DFT results

Crystal	Symmetry	System	Method	Result	experimental value
Ba2SrH3O3Br3	R3	-	BEEF-vdW	calculated bandgap energy 4.4 eV	-
ZnIn4As4Se	R3m	-	GW (G₀W₀@r²SCAN)	calculated bandgap energy 0.6 eV	-
scheelite scandium vanadate	-	+1.5% biaxial strain parallel to (001)	r²SCAN+D3(BJ)	calculated smallest direct gap 2.754 eV	unstrained ScVO4 (I41/amd): optical gap 3.49 eV (77 K, lowest band of the luminescence excitation spectrum)
Sc2ZnHfO6	R3	-	GGA-PBEsol	direction-averaged hole mass m_h (harmonic mean) 2.038 m_e; G_VRH 65.24 GPa; Hill Young's modulus E_H 174.1 GPa; elastic tensor component C11 300.6 GPa; elastic tensor component C12 160.3 GPa	-
AuBiOS	Cmme	-	MACE-MPA-0 (machine-learned potential)	volume per atom 19 Å3/atom	-
Be4SeO3	P-43m	-	LDA	m_e* 0.44 m_e	-
RbInC2O6	R-3	-	SevenNet-0 (machine-learned potential)	frequency of the lowest Γ-point optical mode (negative values denote imaginary frequencies) 64.63 cm^-1	-
MgZnO2	R3m	P = 5 GPa	r²SCAN	length of lattice vector a 3.194 Å; c 15.54 Å; theoretical density 4.417 g/cm^3; avg. NN distance r_NN 1.945 Å; minimum distance from O to its nearest neighbors 1.940 Å; largest O–ligand distance in the first coordination shell 1.964 Å	-